Computed values

compound	symmetry	case	functional	remark	result	experiment
Au3Sn2Sb2(20-1) slab	No. 12	Sn-terminated, with AuSb beneath	r2SCAN+rVV10	-	directionally averaged tensile surface stress 0.9 N/m	-
Pd6Si5	P21/m	neutral Pd vacancy, site 2e at 0.02 0.25 0.07, Pd-rich	r2SCAN meta-GGA	-	formation energy of the unrelaxed defect 2.49 eV; total moment difference (final − initial) 0.0 μB	-
defect zinc-blende Si3P4	-	point defect P_i, at the chemical potential limit most favorable to the defect	r2SCAN with HSE06 band edges	further charges may be stable	defect formation energy at the valence band maximum (q = +5) 1.23 eV; defect formation energy at the valence band maximum (q = +4) 1.10 eV; defect formation energy at the valence band maximum (q = +3) 1.01 eV; defect formation energy at the valence band maximum (q = +2) 1.59 eV; defect formation energy at the valence band maximum (q = +1) 2.20 eV; defect formation energy at the valence band maximum (q = 0) 3.17 eV	-
orthorhombic Sb2O3(010) slab	No. 56	O-terminated, with Sb beneath, from the bulk band edges	HSE06 hybrid DFT	-	valence band maximum below the vacuum level 6.47 eV	-
Ba2Sb(110) slab	No. 139	terminated by half a plane of Ba, with BaSb beneath	r2SCAN+rVV10	-	work function Φ 1.96 eV	-
Y2CrO6(001) slab	No. 15	YO-terminated, with O beneath, from the bulk band edges	HSE06 hybrid DFT	-	electron affinity χ 3.73 eV	-
VO2(010) slab	No. 29	O-terminated, with V, O and O beneath, from the bulk band edges	HSE06 hybrid DFT	-	valence band maximum below the vacuum level 7.97 eV	-
Ca3Ru2O7(001) slab	No. 13	terminated by O (out of CaO), with Ca (out of CaO), O, RuO, CaO, RuO, O, CaO, CaO and O beneath	r2SCAN meta-GGA	-	work function Φ 3.79 eV	-
CrTi3Se8	R-3m	-	r2SCAN+rVV10	-	overall nucleus-to-nucleus thickness of the 2D sheet 3.11 Å; layer strain upon isolation from the bulk -0.3 %; bulk interlayer spacing 6.26 Å; nearest atom-pair distance across the interlayer gap 3.77 Å	-
CuAlTeSe	Cc	Te vacancy, in the growth that favours it most	r2SCAN with HSE06 band edges	further charges may be stable	formation energy (EF = Eg/2) 2.69 eV	-
Fe3Co(001) slab	No. 63	Fe3Co-terminated, with Fe3Co beneath	r2SCAN meta-GGA	-	directionally averaged tensile surface stress 2.2 N/m	-
IrAs3	Im-3	Te on As's site	r2SCAN with HSE06 band edges	further charges may be stable	zero-phonon line energy E_ZPL for capture of an electron by the defect with charge +1 0.42 eV; relaxation energy for electron capture in charge state +1 0.17 eV; average phonon energy for electron capture in charge state +1 19 meV; lower-bound estimate of the Huang–Rhys parameter S for electron trapping in charge state +1 9.0; classical barrier height Eb for radiationless electron capture at defect charge +1 0.09 eV; PL peak position for radiative electron capture by the +1 charge state 0.25 eV	-
BaGe2As2	No. 105	point defect V_As	r2SCAN+rVV10 with HSE06 band edges	-	zero-phonon line energy E_ZPL for capture of an electron by the defect with charge 0 0.50 eV; relaxation energy for electron capture in charge state 0 0.17 eV; average phonon energy for electron capture in charge state 0 16 meV; lower-bound estimate of the Huang–Rhys parameter S for electron trapping in charge state 0 10.8; classical barrier height Eb for radiationless electron capture at defect charge 0 0.16 eV; PL peak position for radiative electron capture by the 0 charge state 0.33 eV	-
SnP2O6(110) slab	No. 14	O-terminated, with O, P, 3 O, PO, SnO, PO and P beneath, from the bulk band edges	r2SCAN+rVV10	-	electron affinity χ 2.89 eV	-
Rb4P21I(001) slab	No. 63	terminated by half a plane of Rb, with 2 P beneath, from the bulk band edges	r2SCAN+rVV10	-	valence band maximum below the vacuum level 4.51 eV	-
CaVAlO4	No. 62	randomly substituted solid solution	r2SCAN+U	-	ΔEf -3.08 eV atom⁻¹	-
alpha-ZnP2O6	No. 15	point defect Zn_i	r2SCAN with HSE06 band edges	further charges may be stable	luminescence band width at 300 K for capture of a hole by the defect with charge +1 0.83 eV	-
Y3Mg7Ru	No. 194	neutral point defect V_Mg, 6h position, fractional coordinates 0.77, 0.55, 0.25, under magnesium-rich conditions	r2SCAN meta-GGA	-	formation energy of the unrelaxed defect 1.01 eV; total moment difference (final − initial) 0.0 μB	-
monoclinic ZrO2	-	diffusion of O-site N via O vacancies, charge state -1	r2SCAN meta-GGA	this method missed its lab check	migration energy along the [0 1 0] direction 2.69 eV	-
Ba2HfTiO6	No. 99	point defect N_O, on the 1b lattice site at 0.5, 0.5, 0.96	r2SCAN with HSE06 band edges	further charges may be stable	triple donor level (2+/3+) above Ev 1.19 eV; triple donor level (2+/3+) below Ec 2.87 eV; transition level (0/2+) above Ev 1.52 eV; transition level (0/2+) below Ec 2.53 eV; acceptor ionization energy (−/0) 1.61 eV; acceptor level (−/0) below Ec 2.45 eV	-
HfTi3N4(110) slab	No. 221	terminated by half a plane of Ti2N2, with HfTiN2 beneath	r2SCAN meta-GGA	-	surface energy 2.21 J/m²	-
zinc-blende ZnS(110) slab	-	ZnS-terminated, with ZnS beneath, from the bulk band edges	HSE06 hybrid DFT	-	electron affinity χ 3.38 eV	electron affinity 3.8 eV ((110) face, photoemission ionisation energy minus band gap)
Sr(SCN)2	No. 15	-	r2SCAN meta-GGA	-	mean atomic volume 19.2 A^3/atom	volume 19.12 Å³/atom (diffraction)
LuZn2(011) slab	No. 74	Zn-terminated, with Lu beneath	r2SCAN meta-GGA	-	work function Φ 3.61 eV	-
U(P2S6)2	I41/a	(100) surface, ending in PS over S, from the bulk band edges	HSE06 hybrid DFT	-	electron affinity χ 4.36 eV	-
NiVF6	No. 2	neutral point defect v_Ni, Ni-rich growth conditions	r2SCAN+U	-	formation enthalpy 4.10 eV	-
Sr6SnO8	No. 225	point defect O_i	HSE06 hybrid DFT	-	donor level (0/+) above Ev 0.86 eV; donor ionization energy (0/+) 3.11 eV; acceptor ionization energy (−/0) 2.90 eV; acceptor level (−/0) below Ec 1.07 eV; double acceptor level (2−/−) above Ev 3.31 eV; double acceptor level (2−/−) below Ec 0.66 eV	-
YSBr	No. 59	-	r2SCAN+rVV10	-	theoretical 1L band gap 3.40 eV	-
Ti3.75Sc1.25Si3	No. 193	randomly substituted solid solution	r2SCAN meta-GGA	-	mixing enthalpy 49.1 meV atom⁻¹; regular solution parameter Ω 0.419 eV per shared site; density 4.07 g/cm³; excess volume relative to Vegard's law -0.3 %	-
beta-Ga2O3	No. 12	C_O-V_O pair	PBE0	C_O–v_O(+6) may not be converged; the host may rearrange around C_O–v_O(+4); the host may rearrange around C_O–v_O(+6)	transition level (4+/6+) above Ev 2.03 eV	-
ZrS3	Cmcm	(170) surface, ending in S over S, Zr, S, S, S, S, Zr, S and Zr, from the bulk band edges	r2SCAN+rVV10	-	valence band maximum below the vacuum level 6.01 eV	-
BaAgScSe3	No. 11	point defect Sr_Ag	r2SCAN+rVV10 with HSE06 band edges	-	donor level (0/+) above Ev 1.39 eV; donor ionization energy (0/+) 0.03 eV	-